Calculations on LaHBrI (R3m) (at 1 GPa) with r²SCAN0 yield a calculated band gap of 5.4 eV.
With HSE06, we obtain for Ti2CO (R3m) a density of states N(E) averaged over approximately EF ± 0.2 eV of 0.099 states/eV per atom, an isotropic shear modulus μ (Hill approximation) of 157.1 GPa, an isotropic Young's modulus in the Voigt–Reuss–Hill (VRH) scheme of 388.8 GPa, a C11 of 500.6 GPa, a C12 of 121.1 GPa and a C13 of 104.8 GPa.
Calculations on Ca2InSn (P4/mmm) with rVV10 yield a density of states N(E) averaged over approximately EF ± 0.2 eV of 0.389 states/eV per atom.
Calculations on InGa4Sb5 (I-4m2) with r2SCAN yield a ΔEf of -0.2 eV per atom.
With vdW-DF3-opt1, we obtain for PtRhIn2 (P4/mmm) a volume per atom of 17 Å³ per atom.
With MS1, we obtain for NiCu (I41/amd) a density of states N(E) averaged over approximately EF ± 0.2 eV of 1.347 states/eV per atom and a Fermi velocity averaged over the Fermi surface of 1.752 10⁵ m/s.
Calculations on InGaAl2Sb4 (P-4m2) (at 3 GPa) with r2SCAN yield a lowest zone-center optical phonon frequency (negative if imaginary) of 41.48 cm^-1, an orientation-averaged phonon thermal conductivity at 300 K of 17.64 W/m-K, a lattice thermal conductivity perpendicular to the c axis at 300 K of 19.32 W/m-K, a c-axis component of the lattice thermal conductivity tensor at 300 K of 14.27 W/m-K and an orientation-averaged phonon thermal conductivity at 300 K for isotopically pure material of 17.83 W/m-K.
With r²SCAN+D3(BJ), we obtain for WVS3Se (P3m1) (+1% biaxial strain in the (0001) plane) (remark: without LO-TO splitting) a top zone-centre optical mode of 433 cm^-1.
As measured, Nb4N5 (I4/m) has a volume of 11.28 Å³/atom (diffraction). With MACE-MPA-0 (machine-learned potential), we obtain for Nb4N5 (I4/m) a volume per atom of 11 Å³ per atom.
Calculations on RbCsMgBr2Cl2 (I4mm) with PBEsol yield a directionally averaged hole effective mass (harmonic mean) of 1.786 m0, an isotropic shear modulus μ (Hill approximation) of 8.89 GPa, an isotropic Young's modulus in the Voigt–Reuss–Hill (VRH) scheme of 23.11 GPa, a C11 of 39.42 GPa, a C12 of 14.09 GPa and a C13 of 9.09 GPa.
Calculations on KNaZrCl6 (I-4) with LDA yield a volume per atom of 24 Å³ per atom.
Calculations on Fe8SbAs2P (Imm2) with BLYP yield a net spin moment of 1.1 Bohr magnetons per atom.
Calculations on Cu2AlBSe4 (I-4) with r²SCAN+SOC yield a ΔEf of -0.5 eV per atom.
With optB88-vdW, we obtain for ZrIrCuIn (F-43m) a lowest zone-center optical phonon frequency (negative if imaginary) of 95.64 cm^-1.
Calculations on Mn3V2O8 (P-1) with evGW0@r²SCAN yield a calculated band gap of 2.4 eV.
Calculations on LiFeHf2O6 (R3) (on the lattice of LiFeTi2O6) with HSE06 yield a calculated band gap of 3.8 eV.
With BLYP, we obtain for NaBaLaWO6 (F-43m) a ΔEf of -2.9 eV per atom.
With PBEsol, we obtain for ordered Mg0.25Cd0.75O (P-43m) an isotropic shear modulus μ (Hill approximation) of 22.22 GPa, an isotropic Young's modulus in the Voigt–Reuss–Hill (VRH) scheme of 62.44 GPa, a C11 of 122.8 GPa, a C12 of 102.3 GPa and a C44 of 36.98 GPa.
Calculations on TaPt2S3Se3 (P3m1) with HSE06+D3(BJ) yield a K0 of 59 GPa.
Calculations on KMgBN2 (I-4m2) with EV93 (remark: doubtful) yield a directionally averaged hole effective mass (harmonic mean) of 3.085 m0.
With r2SCAN, we obtain for ZrMo4VN6 (R3) a calculated density of 8.381 g/cm3, a ⟨dNN⟩ of 2.132 angstrom, an a of 5.047 angstrom, a unit-cell parameter c of 16.44 angstrom and a mean bond length between the Mo site and its 6 nearest neighbours of 2.161 angstrom.
Calculations on CsLiPbF6 (P312) with PBEsol+D3 yield a calculated band gap of 3.8 eV.
Calculations on CaCuIn5 (P4/mmm) with PET-OMat-S (machine-learned potential) yield a volume per atom of 25 Å³ per atom.
With r2SCAN, we obtain for BaCdTe2 (I-4m2) a ΔEf of -1.2 eV per atom.
Calculations on Mg3Sc3Zn2Al (P-62m) with HSEsol (remark: without LO-TO splitting) yield a top zone-centre optical mode of 336 cm^-1.
Calculations on HgZn3STe3 (P3m1) with r²SCAN+rVV10 yield a volume per atom of 27 Å³ per atom.
With PBEsol, we obtain for Sc2SiGeO7 (Cm) (-2.25% biaxial strain in the (001) plane, other dimensions held) a strain energy Es of 12.16 meV per atom and a half-trace of the in-plane stress tensor (compression negative) of -7.531 GPa.
Calculations on BeNa2SiSe4 (I-4) with r²SCAN+D4 (remark: doubtful: it includes the strain energy of another functional's geometry) yield a ΔEf of -1.0 eV per atom.
Calculations on MgZrIrIn (F-43m) (+3% biaxial strain in the (001) plane) with PET-OMat-S (machine-learned potential) (remark: without LO-TO splitting) yield a top zone-centre optical mode of 275 cm^-1.
With HSE06, we obtain for Ti2MoGa (P4/mmm) (on the lattice of Ti2MoAl) a density of states N(E) averaged over approximately EF ± 0.2 eV of 0.411 states/eV per atom.
Calculations on ordered MgS0.8Te0.2 (I-4m2) with r²SCAN+D3(BJ)-ATM (remark: without LO-TO splitting) yield a top zone-centre optical mode of 394 cm^-1.
With GAM, we obtain for TaZrC2 (Pmmn) (remark: doubtful: it includes the strain energy of another functional's geometry) a ΔEf of -0.2 eV per atom.